First-principles data

When NiPd4Co5 [P3m1] (-2% uniaxial strain along [1-100]) is calculated with r2SCAN meta-GGA, the electronic DOS in a window of about ±0.2 eV centered on the Fermi energy is 0.839 states/eV per atom, the spin polarization around the Fermi energy is -67.76 % and the highest spin magnetic moment among all atomic sites is 2.110 μ_B.
When Heusler Co2MnSi is calculated with r2SCAN meta-GGA, the electronic DOS in a window of about ±0.2 eV centered on the Fermi energy is 0.279 states/eV per atom, the avg. Fermi velocity v_F is 5.636 10⁵ m/s, the spin polarization around the Fermi energy is 99.04 % and the highest spin magnetic moment among all atomic sites is 3.149 μ_B. As measured, it has an ordered moment of 3.57 μB (Heusler, for Mn).
When CaCuO2 [Pmmn] is calculated with optB88-vdW (remark: doubtful: it relaxed to a cell whose proportions differ from the given one's by over 8%), the E_form is -1.97 eV atom⁻¹.
We ran r2SCAN meta-GGA on Ge2TeSe6 [C2/m] (+1.6% biaxial strain in the (010) plane) and found that its electronic DOS in a window of about ±0.2 eV centered on the Fermi energy is 0.141 states/eV per atom.
We ran optB88-vdW on VMo3S7Se [Cm] and found that its electronic DOS in a window of about ±0.4 eV centered on the Fermi energy is 0.308 states/eV per atom.
When rutile TiO2 [P4_2/mnm] is calculated with DFT (PBEsol), the c33 is 497.3 GPa, the c44 is 119.1 GPa and the Poisson's ratio ν_H in the Hill approximation is 0.291. As measured, TiO2 (P42/mnm) has a C33 of 480 GPa, a C44 of 125 GPa (rutile, single crystal, 293 K) and a Poisson's ratio of 0.28 (296 K, purity 99.6%, sample density 4.01 g/cm3).
We ran DFT (PBEsol) on ZrIr3B [Pm-3m] and found that its mean atomic volume is 14.2 A^3/atom.
When Al4CuMn3 [Pmmm] (-1.2% biaxial strain in the (001) plane) is calculated with BLYP, the total magnetic moment per atom is 0.62 μB/atom.
We ran r²SCAN+D3(BJ) on C18H16N4O2 [P-1] (at 2 GPa) and found that its mean atomic volume is 8.0 A^3/atom. In the lab, C18H16N4O2 (P-1) at ambient pressure shows a volume of 9.82 Å³/atom (293 K, diffraction).
We ran mTASK on Pb3STe2 [Immm] (+3% biaxial strain in the (010) plane) and found that its hole effective mass (harmonic mean over directions) is 0.162 m_0.
When PdSr2H4 [I4/mmm] is calculated with SOGGA11, the hole effective mass (harmonic mean over directions) is 0.981 m_0, the G_Hill is 21.12 GPa, the Young's modulus E in the Hill approximation is 51.50 GPa, the c11 is 67.41 GPa and the c12 is 7.60 GPa.
When C26H12Br4FeO2S12 [C2/c] (+2% biaxial strain in the (001) plane) is calculated with r2SCAN meta-GGA, the electronic DOS in a window of about ±0.4 eV centered on the Fermi energy is 0.076 states/eV per atom, the spin polarization around the Fermi energy is -23.78 % and the highest spin magnetic moment among all atomic sites is 3.847 μ_B.
We ran HSE06 hybrid DFT on Cs2RbAsF6 [Fm-3m] (+2.4% biaxial strain in the (110) plane) and found that its mean atomic volume is 21.9 A^3/atom.
When PdPtSi2 [Fm-3m] is calculated with DFT-LDA, the electronic DOS in a window of about ±0.2 eV centered on the Fermi energy is 0.315 states/eV per atom and the avg. Fermi velocity v_F is 9.279 10⁵ m/s.
When Ba3HfTiMnO9 [P3m1] is calculated with DD-r²SCANH, the theoretical band gap is 3.19 eV.
When NaCl-type KBr (-1.5% uniaxial strain along [111]) is calculated with PBEsol+D3(BJ), the theoretical minimum direct band gap is 4.310 eV. In the lab, unstrained KBr (NaCl structure, Fm-3m) shows a band gap of 7.5 eV (approximate value).
We ran DFT (PBEsol) on NiHfSi3 [Cmmm] and found that its electronic DOS in a window of about ±0.2 eV centered on the Fermi energy is 0.203 states/eV per atom, its G_Hill is 95.52 GPa, its Young's modulus E in the Hill approximation is 239.5 GPa, its Poisson's ratio ν_H in the Hill approximation is 0.254, its longitudinal wave velocity of the polycrystalline aggregate is 6.281 km/s and its shear sound speed (polycrystalline) is 3.609 km/s.
We ran MVS on Hg4Pb4S7Se [P3m1] and found that its theoretical minimum direct band gap is 0.839 eV.
When TiZrHf2N4 [C2/m] (-1% uniaxial strain along [100]) is calculated with MACE-MPA-0 (machine-learned potential), the E_strain is 1.095 meV atom⁻¹ and the σ_uniaxial (tensile > 0) is -3.084 GPa.
When W3GaC2 [P63/mmc] (at 16 GPa) is calculated with r2SCAN meta-GGA, the mean atomic volume is 11.7 A^3/atom.
When PbLaBiZrO6 [R3] is calculated with r²SCANh, the theoretical band gap is 3.86 eV.
We ran MEAM (force field) on Ni3Co4 [I4/mmm] and found that its c11 is 101.5 GPa, its c12 is 264.9 GPa, its c13 is 175.3 GPa, its c33 is 263.4 GPa and its c44 is 107.3 GPa.
When Al2V5C3 [R-3m] is calculated with r2SCAN meta-GGA, the electronic DOS in a window of about ±0.2 eV centered on the Fermi energy is 0.501 states/eV per atom.
When Au3Bi3Te5Se [Cm] is calculated with PET-OMAD-S (machine-learned potential) (remark: doubtful: the cells may differ in a second way, such as a distortion that only some of them made, so their differences needn't come from the stated change), the G_Hill is 10.15 GPa and the Young's modulus E in the Hill approximation is 27.73 GPa.
When LaCsSTe [R3m] is calculated with N12, the mean atomic volume is 36.7 A^3/atom.
When Bi2RuKO6 [R3] is calculated with GAM (remark: doubtful: so small a gap may close between the k-points), the strong optical absorption onset E_onset at 10 μm⁻¹ is 1.173 eV, the optical reflectance for 589 nm light is 24.38 %, the RI at 589 nm is 2.455, the optical constant k at λ = 589 nm is 1.024, the RI at 193 nm is 1.246 and the optical constant k at λ = 193 nm is 1.558.
We ran vdW-DF-C09 on MgZr4N5 [Immm] (+3% biaxial strain in the (001) plane) and found that its electronic DOS in a window of about ±0.2 eV centered on the Fermi energy is 0.260 states/eV per atom.
We ran r2SCAN meta-GGA on NaLi2LaP2 [P-3m1] and found that its E_form is -1.11 eV atom⁻¹.
We ran DFT (PBEsol) on NiPt [Pmmn] (+2% uniaxial strain along [001]) and found that its orbital magnetic moment of the most magnetic element is 0.023 μ_B, its E_strain is 3.162 meV atom⁻¹ and its σ_uniaxial (tensile > 0) is 3.396 GPa.
We ran r²SCAN+D3(BJ) on C6H6N2OS2 [P2_1] and found that its minimum optical phonon frequency ω_min at the Γ point (imaginary modes negative) is 51.90 cm^-1.
When Pd5IrSi3 [I-4m2] is calculated with PET-OMat-S (machine-learned potential), the compression modulus is 165 GPa.
When GaPt2Hg2 [P4/mbm] is calculated with vdW-DF2, the electronic DOS in a window of about ±0.2 eV centered on the Fermi energy is 0.383 states/eV per atom.